First-principles data

Sc2InGaO6 (space group R-3)
functional: MACE-MPA-0+D3(BJ) (machine-learned potential)
bulk modulus: 139 GPa

In2Ga3Al2Sb7 (space group Imm2), neutral In-on-Al antisite (site 2 of 2), 28-atom cell
functional: PBEsol
theoretical HOMO-LUMO gap: 0.112 eV

monoclinic NaYCoWO6 (space group P21)
functional: HSE06
theoretical width of the largest electronic gap close to E_F: 3.323 eV
theoretical HOMO-LUMO gap: 3.323 eV
maximum site-projected spin moment: 2.688 Bohr magnetons

tetragonal indium bismuth antimonide (In4Bi3Sb) (space group I4mm)
functional: PBEsol
mean atomic volume: 28.9 A^3/atom

monoclinic lithium cobalt tin sulfide (Li2CoSnS4) (space group Pc), Na_Li center (site 2 of 2), 1 out of 8
functional: HSE06
theoretical width of the largest electronic gap close to E_F: 3.025 eV
theoretical HOMO-LUMO gap: 3.025 eV
net μ_spin per cell: 12 Bohr magnetons
maximum site-projected spin moment: 2.595 Bohr magnetons
observed: undoped Li2CoSnS4 (monoclinic, Pc): band gap = 2.42 eV

cesium thorium iodide (Cs2ThI6), (111)-oriented film, around 14 Å in thickness, indices relative to the ordered structure's axes, outermost I exchanged for Cl
functional: HSE06
EA: 1.73 eV

monoclinic Ge3Si4C3 (space group Cm), neutral V_C center (site 1 of 3), 30 atoms/cell
functional: PBEsol
electronic DOS in a window of about ±0.4 eV centered on the Fermi energy: 0.199 states/eV per atom

hexagonal Cr4GeC2As (space group P-6m2), (11-20) facet, film thickness 5.9 Å
functional: r2SCAN
electronic DOS in a window of about ±0.2 eV centered on the Fermi energy: 0.559 states/eV per atom
spin polarization near the Fermi level: 14.05 %
maximum site-projected spin moment: 2.501 Bohr magnetons

rhombohedral chromium nitride (Cr3N2) (space group R-3c)
functional: optB86b-vdW
electronic DOS in a window of about ±0.4 eV centered on the Fermi energy: 1.020 states/eV per atom

monoclinic Sc3As2S (space group C2/m)
functional: LDA
electronic DOS in a window of about ±0.4 eV centered on the Fermi energy: 0.305 states/eV per atom

rhombohedral Rh3Sn4 intermetallic (space group R-3m), (10-11) facet, film thickness 10.5 Å
functional: SG4
electronic DOS in a window of about ±0.2 eV centered on the Fermi energy: 0.566 states/eV per atom

Mg2Pt3Ga2 (space group R-3m)
functional: TM
electronic DOS in a window of about ±0.4 eV centered on the Fermi energy: 0.245 states/eV per atom

FeTa2O6 (space group C2/m)
functional: r2SCAN
shortest interatomic contact: 1.803 angstrom

trigonal PtCuAl3 intermetallic (space group P3m1)
functional: EAM (force field)
remark: doubtful: it relaxed to a cell whose proportions differ from the given one's by over 8%
C44: 21.78 GPa
polycrystalline Poisson's ratio ν (Hill average): 0.431
longitudinal sound speed in the polycrystalline material: 3.819 km s⁻¹
aggregate shear-wave velocity V_S: 1.329 km s⁻¹
elastic-constant Debye temperature T_D: 179.3 K

tetragonal MgSnBi2 intermetallic (space group I-42d), (110) facet, film thickness 14.2 Å
functional: HSEsol
EA: 4.16 eV

monoclinic cesium palladium bromide (CsPdBr3) (space group C2/m), (010) facet, film thickness 21.4 Å
functional: HSE12+SOC
remark: doubtful: it includes the strain energy of another functional's geometry
surface energy per unit area: 0.04 J/m²

tetragonal La2AgGa2 intermetallic (space group P4/mbm), (100) facet, film thickness 14.2 Å
functional: r2SCAN+D3(BJ)
remark: doubtful: it includes the strain energy of another functional's geometry
surface energy per unit area: 1.22 J/m²

La3RhNi2Sn3 (space group P-62m)
functional: PBEsol
C33: 157.6 GPa
C44: 57.66 GPa
polycrystalline Poisson's ratio ν (Hill average): 0.292
longitudinal sound speed in the polycrystalline material: 4.327 km s⁻¹
aggregate shear-wave velocity V_S: 2.346 km s⁻¹
elastic-constant Debye temperature T_D: 279.3 K

Ir (space group I4/mmm), Re substituting for Ir, 1 in 36
functional: vdW-DF-cx
electronic DOS in a window of about ±0.4 eV centered on the Fermi energy: 0.939 states/eV per atom

orthorhombic lanthanum cobalt germanide (LaCoGe2) (space group Cmcm), (001) facet, film thickness 8.4 Å
functional: PET-OMat-S (machine-learned potential)
surface energy per unit area: 1.05 J/m²

hexagonal lithium borocarbide (space group P63/mmc), (11-20) facet, film thickness 5.5 Å
functional: HSE06@PBE
theoretical minimum direct energy gap: 1.421 eV

orthorhombic lanthanum copper oxide (La2Cu2O5) (space group Pbam), (010) facet, film thickness 20.8 Å
functional: PBEsol
work function: 4.23 eV

Hf3CoSi3 (space group C2/m)
functional: HSE06
remark: doubtful: the average over energy may be far from the value at the Fermi level itself, and can even change the other way
electronic DOS in a window of about ±0.4 eV centered on the Fermi energy: 0.356 states/eV per atom

V6FeIr (space group Pm-3)
functional: PBEsol+DMFT
max. long-lived d moment (PM state): 0.224 Bohr magnetons
largest instantaneous d-electron local moment: 1.862 Bohr magnetons
ratio of the quasiparticle effective mass to the band mass: 1.271

ferroelectric LN, Ir_Nb center, 1 out of 8
functional: BLYP
remark: doubtful: it includes the strain energy of another functional's geometry
substitution energy E_sub: 8.39 eV

trigonal Sc3Ni8In intermetallic (space group P3m1)
functional: PBEsol
ΔE_f: -0.48 eV/atom

tetragonal CaZr4Zn5 intermetallic (space group P4/mmm), (101) facet, film thickness 9.9 Å
functional: HSE06
electronic DOS in a window of about ±0.2 eV centered on the Fermi energy: 0.622 states/eV per atom

tetragonal niobium telluride (Nb5Te4) (space group I4/m)
functional: r2SCAN
mean atomic volume: 22.2 A^3/atom
observed: volume = 21.63 Å³/atom (diffraction)

In4Al3GaS6Se2, 2D sheet
functional: TPSS
remark: doubtful: it includes the strain energy of another functional's geometry
ΔE_f: -0.67 eV/atom

Mn2FePtPd8 (space group Cm)
functional: PET-OMat-S (machine-learned potential)
bulk modulus: 154 GPa

tetragonal titanium tantalum nitride (Ti4TaN4) (space group I4/m)
functional: r2SCAN
ΔE_f: -1.70 eV/atom

rhombohedral SrCaNCl (space group R3m), (11-20) facet, film thickness 11.2 Å
functional: HSE06
ionization potential: 3.20 eV